Q: What does HSE06+D3(BJ) give for hexagonal Mo₂Se₃Te (space group P6̄m2, No. 187)?
A: The elastic stiffness constant C33 is 90.38 GPa, the elastic stiffness constant C44 is 34.37 GPa and the Poisson's ratio (Voigt–Reuss–Hill average) is 0.186.

Q: What does LC-ωPBE give for orthorhombic lithium oxide (Li₂O) (space group Pnma, No. 62) ([100] axis strained uniaxially by +1.6%)?
A: The theoretical minimum direct band gap is 13.23 eV.

Task: estimate the r2SCAN+rVV10 result for Y2Zn2NiPtGe4 (space group C222).
Answer: mean atomic volume 17.2 Å3/atom

Task: estimate the HSE06 result for monoclinic potassium rubidium aluminum selenide (KRbAl₂Se₄) (space group Pm, No. 6).
Answer: theoretical minimum direct band gap 3.760 eV

Task: estimate the HISS result for orthorhombic Ta-V-Ni compound TaVNi₆ (space group Cmmm, No. 65).
Answer: mean atomic volume 11.2 Å3/atom

Q: What does HSE06+D3 give for cubic GeF₄ (space group I4̄3m, No. 217) (at 6 GPa)?
A: The theoretical E_g is 7.69 eV.

Experiment gives unstrained ZnS (16-layer polytype, P63mc) a volume of 19.78 Å³/atom (diffraction).
Task: estimate the r2SCAN+D3(BJ)-ATM result for rhombohedral zinc sulfide (ZnS) (space group R3m, No. 160) (+4.5% biaxial strain parallel to (0001)).
Answer: mean atomic volume 20.6 Å3/atom

Task: estimate the MACE-MPA-0 (machine-learned potential) result for Pt5Mg (space group P4/mmm).
Answer: formation energy per atom -0.30 eV atom⁻¹

Q: What does PET-OMat-S (machine-learned potential) give for orthorhombic AgAlSeTe (space group I2₁2₁2₁, No. 24) (remark: without LO-TO splitting)?
A: The highest Γ-point phonon frequency is 332 cm^-1.

Q: What does mTASK give for trigonal Re₂SSeTe₂ (space group P3m1, No. 156) (remark: doubtful)?
A: The net magnetization is 0.29 μ_B/atom.

Q: What does MGGAC give for rhombohedral In₄BAs₅ (space group R3m, No. 160) (keeping the Ga₄BAs₅ lattice)?
A: The density of states N(E) averaged over approximately E_F ± 0.2 eV is 0.029 states/eV per atom.

Task: estimate the r2SCAN+SOC result for tetragonal Zr-Mn-Pt compound ZrMnPt (space group P4/nmm, No. 129) (remark: not the ground state).
Answer: net magnetization 1.52 μ_B/atom

Task: estimate the r2SCAN-L result for orthorhombic Nb-Mo compound NbMo (space group Imma, No. 74).
Answer: mean atomic volume 16.9 Å3/atom

Q: What does HSE06 give for rhombohedral Cd₆HgSe₃Te₄ (space group R3m, No. 160)?
A: The formation energy per atom is -0.60 eV atom⁻¹.

Task: estimate the r2SCAN result for trigonal scandium aluminum nitride (ScAl₃N₄) (space group P3m1, No. 156) (-1% biaxial strain parallel to (0001)).
Answer: cell parameter a 3.163 Å, c 10.36 Å, calculated density 3.366 g/cc, average nearest-neighbour interatomic distance 1.909 Å, shortest N nearest-neighbour distance 1.881 Å and distance from N to its farthest first-shell neighbor 2.160 Å

Task: estimate the DSH result for Mg2CuInSe4 (space group I-42m) (on the lattice of Mg2CuGaSe4).
Answer: theoretical E_g 2.75 eV

Q: What does PBEsol give for orthorhombic Zr-Au-Cu compound Zr₂AuCu (space group Pmm2, No. 25)?
A: The formation energy per atom is -0.32 eV atom⁻¹.

Q: What does r2SCAN give for Ti2V2N3 (space group C2/m)?
A: The mean atomic volume is 10.1 Å3/atom.

Q: What does PBEsol give for monoclinic tantalum tungsten zirconium carbide (TaWZr₂C₄) (space group P2/m, No. 10) (remark: doubtful)?
A: The calculated density is 10.75 g/cc.

Task: estimate the PET-MAD-S 1.6 (machine-learned potential) result for In5GaAs3PSb2 (space group P1) (+1.2% biaxial strain in the (010) plane).
Answer: min. optical phonon freq. at Γ (imag. as negative) 47.32 cm^-1

Q: What does PBEsol give for tetragonal Ba₂Sr₂P₂O (space group I4/mmm, No. 139) (+2% (001) biaxial strain, out-of-plane dimension fixed) (remark: without LO-TO splitting)?
A: The highest Γ-point phonon frequency is 303 cm^-1.

Q: What does TASK give for triclinic GaPOSe₂S (space group P1, No. 1)?
A: The m_e* is 1.06 m_0.

Task: estimate the PBEsol result for SrZrAs2O8 (space group C2/m) (remark: doubtful: two programs disagree under PBEsol).
Answer: theoretical E_g 3.44 eV

Task: estimate the PBEsol result for monoclinic Bi-Pd-Rh compound Bi₈Pd₃Rh (space group C2/m, No. 12).
Answer: formation energy per atom -0.22 eV atom⁻¹